Calculated properties

FeS (iron(II) sulfide) [P6̄m2], pressurized to 6 GPa | LDA (remark: not the ground state) | orbital moment of the most magnetic element 0.061 μB
Ni2Ge [Pnma] | PBEsol | calculated band gap 0.0 eV
Br6 Mg1 Sn1 [P312] | PBEsol+D3(BJ) | lowest optical phonon at the zone centre (negative if imaginary) 48.93 cm⁻¹
Au6 In1 Sr2 [Fm3̄m] | TPSS (remark: doubtful) | density of states within about 0.2 eV of the Fermi level 0.248 states/eV per atom
Se4 Sn1 Ta1 [P3̄m1] | r2SCAN+D3(BJ) | density of states within about 0.2 eV of the Fermi level 0.355 states/eV per atom
Mo1 Si4 Ta2 Ti1 [Pmm2], +0.5% [010] uniaxial strain | SevenNet-l3i5 (machine-learned potential) | volume 16 Å³/atom
Au1 Cd1 K1 Se2 [P2/c] | N12-SX | calculated band gap 2.6 eV
Ca1 Cu4 In2 Sn1 [R3̄m] | PET-OMat-S (machine-learned potential) | lowest optical phonon at the zone centre (negative if imaginary) 36.51 cm⁻¹
Ru2CoAgAl6 [Amm2], at 10 GPa | r2SCAN | density of states within about 0.2 eV of the Fermi level 0.342 states/eV per atom
MgTe [F-43m], +1% biaxial strain in the (110) plane | HSE06@PBE | calculated band gap 3.1 eV; vs measured: unstrained MgTe (F-43m): band gap 3.6 eV
Ba1 Cd1 Se4 Ti1 [P2₁/m] | M06-2X | calculated smallest direct gap 4.979 eV
Si1 Te3 [P4/mmm] | PBEsol | elastic constant C44 2.61 GPa | Poisson's ratio (Hill average) 0.379
C₁₂H₈N₂O₄ [P1̄], pressurized to 1 GPa | LDA | mean electron mass 0.91 m_e
Al1 Ga1 P2 [P3m1] | GLLB-SC | hole mass (harmonic mean over directions) 0.374 m_e
TaSi3CGe3 [P3m1] | GFN1-xTB (tight binding) | volume 19 Å³/atom
L12 Mn₃Ge [Pm3̄m] | GAM | density of states within about 0.2 eV of the Fermi level 1.191 states/eV per atom | mean Fermi velocity 2.715 10⁵ m/s | spin polarisation near the Fermi level -56.66 % | largest spin moment on one atom 3.616 μB; vs measured: ordered moment 0.87 μB (powder, for Mn, saturation magnetisation per Mn)